r2SCAN+U shifted to the HSE06 gap gives AlVSbO6 (P42nm) a refractive index for 589 nm light polarised normal to the c axis of 2.13 and a c-axis refractive index at 589 nm of 2.25.
r2SCAN shifted to the HSE06 gap gives Sr3Ta6Si4O26 (P-62m) a refractive index for 589 nm light polarised normal to the c axis of 1.89 and a c-axis refractive index at 589 nm of 2.01.
r2SCAN+U shifted to the HSE06 gap gives FeCsAsF<sub>6</sub> (C2) a n<sub>b</sub>(589 nm) of 1.51, a refractive index at 589 nm at 16° to the c axis of 1.54 and a real part of the refractive index at 589 nm with the electric field 14° off the a axis of 1.59.
r2SCAN+rVV10 shifted to the HSE06 gap predicts that Np<sub>3</sub>KCs<sub>2</sub>S<sub>8</sub> (R3m) has a refractive index for 589 nm light polarised normal to the c axis of 2.24 and a c-axis refractive index at 589 nm of 2.22.
r2SCAN shifted to the HSE06 gap predicts that Ti2O(PO4)2·2H2O (P-1) has a refractive index at 589 nm at 42° to the c axis of 1.77, a real part of the refractive index at 589 nm with the electric field 46° off the a axis of 1.84 and a 589 nm refractive index along an indicatrix axis inclined at 13° to b of 1.88.
r2SCAN+rVV10 shifted to the HSE06 gap predicts that stannic sulfate (C2/m) has a n<sub>b</sub>(589 nm) of 1.60, a refractive index along c* at a wavelength of 589 nm of 1.72 and a real part of the refractive index for E ∥ a at 589 nm of 1.76.
r2SCAN+rVV10 shifted to the HSE06 gap predicts that HgTlCl<sub>3</sub> (Pnma) has a real part of the refractive index for E ∥ a at 589 nm of 2.10, a n<sub>b</sub>(589 nm) of 2.12 and a c-axis refractive index at 589 nm of 2.24.
r2SCAN shifted to the HSE06 gap gives AuRhS2 (P2/c) a real part of the refractive index at 589 nm with the electric field 36° off the a axis of 4.18, a n<sub>b</sub>(589 nm) of 4.50 and a refractive index at 589 nm at 45° to the c axis of 5.20.
r2SCAN shifted to the HSE06 gap with spin–orbit coupling predicts that BiCa<sub>4</sub>SbS (Cmcm) has a real part of the refractive index for E ∥ a at 589 nm of 3.65, a n<sub>b</sub>(589 nm) of 3.57 and a c-axis refractive index at 589 nm of 3.66.
r2SCAN+rVV10 shifted to the HSE06 gap predicts that Ga<sub>2</sub>TeSe<sub>2</sub> (I4<sub>1</sub>md) has a refractive index for 589 nm light polarised normal to the c axis of 2.79 and a c-axis refractive index at 589 nm of 2.77.
r2SCAN+rVV10 shifted to the HSE06 gap predicts that UPb<sub>2</sub>Rb<sub>3</sub>Se<sub>6</sub> (C2/m) has a refractive index along c* at a wavelength of 589 nm of 2.54, a 589 nm refractive index along an indicatrix axis inclined at 22° to b of 3.08 and a real part of the refractive index at 589 nm with the electric field 22° off the a axis of 3.09.
r2SCAN+U+rVV10 shifted to the HSE06 gap gives Mn<sub>2</sub>Rb<sub>3</sub>Br<sub>7</sub> (I4/mmm) a refractive index for 589 nm light polarised normal to the c axis of 1.84 and a c-axis refractive index at 589 nm of 1.83.
r2SCAN shifted to the HSE06 gap with spin–orbit coupling predicts that AuFrPo (Pmma) has a real part of the refractive index for E ∥ a at 589 nm of 3.72, a n<sub>b</sub>(589 nm) of 2.40 and a c-axis refractive index at 589 nm of 4.17.
r2SCAN shifted to the HSE06 gap gives magnesium molybdate (Cmcm) a real part of the refractive index for E ∥ a at 589 nm of 1.96, a n<sub>b</sub>(589 nm) of 2.00 and a c-axis refractive index at 589 nm of 2.01. When MgMoO4 (C2/m) is measured, the refractive index is 1.83 (powder, at 589 nm, middle principal value, grain immersion in white light) and the refractive index is 1.82 (powder, at 589 nm, least principal value, grain immersion in white light).
r2SCAN shifted to the HSE06 gap gives zinc monoxide (I4/m) a refractive index for 589 nm light polarised normal to the c axis of 1.89 and a c-axis refractive index at 589 nm of 1.90. When ZnO (P63mc) is measured, the refractive index is 2.008 (in the basal plane, 298 K). When ZnO (α) is measured, the refractive index is 2.0147 (single crystal, at 600 nm, along c, 298 K).
r2SCAN+U shifted to the HSE06 gap gives V(SO4)2 (P1) a 589 nm refractive index along an indicatrix axis inclined at 65° to b of 1.92, a real part of the refractive index at 589 nm with the electric field 27° off the a axis of 1.98 and a refractive index at 589 nm at 17° to the c axis of 2.15.
r2SCAN shifted to the HSE06 gap gives Cu<sub>2</sub>BiGdO<sub>2</sub>S<sub>2</sub> (P4mm) a refractive index for 589 nm light polarised normal to the c axis of 3.10 and a c-axis refractive index at 589 nm of 3.05.
r2SCAN shifted to the HSE06 gap gives YZr5Si5O20(PO4) (C222) a real part of the refractive index for E ∥ a at 589 nm of 1.94, a n<sub>b</sub>(589 nm) of 1.86 and a c-axis refractive index at 589 nm of 1.86.
r2SCAN+rVV10 shifted to the HSE06 gap gives CuYCaTe<sub>2</sub>Se (Cmcm) a real part of the refractive index for E ∥ a at 589 nm of 3.39, a n<sub>b</sub>(589 nm) of 3.46 and a c-axis refractive index at 589 nm of 3.26.
r2SCAN+rVV10 shifted to the HSE06 gap gives Dy<sub>3</sub>CeK<sub>3</sub>S<sub>8</sub> (R-3m) a refractive index for 589 nm light polarised normal to the c axis of 2.37 and a c-axis refractive index at 589 nm of 2.12.
r2SCAN shifted to the HSE06 gap gives MgCeNa<sub>2</sub>S<sub>4</sub> (P2/m) a refractive index at 589 nm at 32° to the c axis of 2.36, a n<sub>b</sub>(589 nm) of 2.61 and a real part of the refractive index at 589 nm with the electric field 13° off the a axis of 2.72.
r2SCAN shifted to the HSE06 gap predicts that PaMg<sub>3</sub>Li<sub>2</sub>Se<sub>6</sub> (C2/m) has a n<sub>b</sub>(589 nm) of 2.38, a real part of the refractive index for E ∥ a at 589 nm of 2.38 and a refractive index along c* at a wavelength of 589 nm of 2.42.
r2SCAN shifted to the HSE06 gap gives CsTe<sub>2</sub>O<sub>6</sub> (R-3m) a refractive index for 589 nm light polarised normal to the c axis of 2.87 and a c-axis refractive index at 589 nm of 2.89.
r2SCAN shifted to the HSE06 gap gives Na4PdU3N8 (C2/m) a refractive index along c* at a wavelength of 589 nm of 2.32, a n<sub>b</sub>(589 nm) of 3.45 and a real part of the refractive index for E ∥ a at 589 nm of 3.66.
r2SCAN shifted to the HSE06 gap predicts that CsCmW2O8 (C2/c) has a refractive index at 589 nm at 60° to the c axis of 2.10, a real part of the refractive index at 589 nm with the electric field 20° off the a axis of 2.15 and a n<sub>b</sub>(589 nm) of 2.16.
r2SCAN+U shifted to the HSE06 gap gives MnB<sub>2</sub>O<sub>4</sub> (C2/c) a c-axis refractive index at 589 nm of 1.75, a refractive index at 589 nm normal to the bc plane of 1.77 and a n<sub>b</sub>(589 nm) of 1.78.
r2SCAN+U shifted to the HSE06 gap predicts that GaNiLa<sub>2</sub>O<sub>6</sub> (P2<sub>1</sub>/c) has a real part of the refractive index at 589 nm with the electric field 59° off the a axis of 2.87, a n<sub>b</sub>(589 nm) of 2.91 and a refractive index at 589 nm at 25° to the c axis of 3.29.
r2SCAN+U shifted to the HSE06 gap predicts that VTiSr<sub>2</sub>O<sub>6</sub> (C2/m) has a refractive index along c* at a wavelength of 589 nm of 2.47, a n<sub>b</sub>(589 nm) of 2.51 and a real part of the refractive index for E ∥ a at 589 nm of 2.69.
r2SCAN+rVV10 shifted to the HSE06 gap predicts that SnBa<sub>3</sub>S<sub>4</sub> (Pmm2) has a real part of the refractive index for E ∥ a at 589 nm of 2.69, a n<sub>b</sub>(589 nm) of 2.69 and a c-axis refractive index at 589 nm of 2.38.
r2SCAN+U shifted to the HSE06 gap gives Li4FeTaO6 (C2) a refractive index along c* at a wavelength of 589 nm of 1.96, a 589 nm refractive index along an indicatrix axis inclined at 3° to b of 2.05 and a real part of the refractive index at 589 nm with the electric field 3° off the a axis of 2.06.
r2SCAN+U shifted to the HSE06 gap predicts that CrAlY<sub>2</sub>O<sub>6</sub> (P2<sub>1</sub>/c) has a principal refractive index at 589 nm (axis nearly normal to the ab plane) of 2.00, a 589 nm refractive index along an indicatrix axis inclined at 16° to b of 2.02 and a real part of the refractive index at 589 nm with the electric field 18° off the a axis of 2.02.
r2SCAN+rVV10 shifted to the HSE06 gap predicts that C<sub>10</sub>H<sub>8</sub>N<sub>2</sub>O<sub>2</sub>S<sub>2</sub>Sn (P-1) has a real part of the refractive index at 589 nm with the electric field 52° off the a axis of 1.92, a refractive index at 589 nm at 35° to the c axis of 2.07 and a n(589 nm, E nearly ⊥ ac) of 2.23.